| formula | symmetry | case | functional | result | lab value |
|---|---|---|---|---|---|
| Ti3AlB | Pm-3m | - | PBEsol | ν_VRH 0.196; v_L (polycrystal) 8.338 km s⁻¹; aggregate shear-wave velocity V_S 5.129 km s⁻¹; Debye temperature (elastic) 681.0 K | - |
| ZnCu | R-3m | - | PET-OMAD-S (machine-learned potential) | ν_VRH 0.383 | ZnCu (Pm-3m): Poisson's ratio = 0.356 (298 K, adiabatic, Hill average of single-crystal elastic constants, ultrasonic) |
| zinc-blende BeSe | F-43m | at 8 GPa | PBEsol | ν_VRH 0.272; v_L (polycrystal) 6.328 km s⁻¹; aggregate shear-wave velocity V_S 3.542 km s⁻¹; Debye temperature (elastic) 470.9 K | - |
| B1 PbTe | - | at 3 GPa | LDA | ν_VRH 0.273; v_L (polycrystal) 3.438 km s⁻¹; aggregate shear-wave velocity V_S 1.920 km s⁻¹; Debye temperature (elastic) 203.4 K | PbTe (Fm-3m) at ambient pressure: Poisson's ratio = 0.26; PbTe (cubic, Fm-3m) at ambient pressure: Debye temperature = 125 K (single crystal); PbTe (rock-salt, Fm-3m) at ambient pressure: longitudinal speed of sound = 2910 m/s (ultrasonic), transverse speed of sound = 1610 m/s (ultrasonic) |
| Cs2SiF6 | Fm-3m | - | PBEsol | ν_VRH 0.332; v_L (polycrystal) 2.664 km s⁻¹; aggregate shear-wave velocity V_S 1.335 km s⁻¹; Debye temperature (elastic) 166.6 K | - |
| W | Im-3m | - | PBEsol | ν_VRH 0.292; v_L (polycrystal) 5.252 km s⁻¹; aggregate shear-wave velocity V_S 2.845 km s⁻¹; Debye temperature (elastic) 377.3 K | Poisson's ratio = 0.28 (wire), longitudinal speed of sound = 5.18 km/s (ultrasonic), transverse speed of sound = 2.89 km/s (polycrystal, 295 K), Debye temperature = 383 K (compiled low-temperature limit) |
| 3C-SiC | F-43m | at 8 GPa | PBEsol | ν_VRH 0.195; v_L (polycrystal) 12.37 km s⁻¹; aggregate shear-wave velocity V_S 7.615 km s⁻¹; Debye temperature (elastic) 1162 K | SiC (3C, F-43m) at ambient pressure: Debye temperature = 1200 K (quoted as acoustic-phonon Debye temperature, approximate); SiC (cubic, F-43m) at ambient pressure: longitudinal speed of sound = 11.2 km/s; SiC (phase not stated) at ambient pressure: transverse speed of sound = 7.43 km/s (ultrasonic); SiC (β, cubic, F-43m) at ambient pressure: Poisson's ratio = 0.16 (polycrystal, CVD material) |
| rock-salt LaSb | Fm-3m | - | PBEsol | ν_VRH 0.271; v_L (polycrystal) 3.908 km s⁻¹; aggregate shear-wave velocity V_S 2.190 km s⁻¹; Debye temperature (elastic) 225.0 K | Debye temperature = 211 K |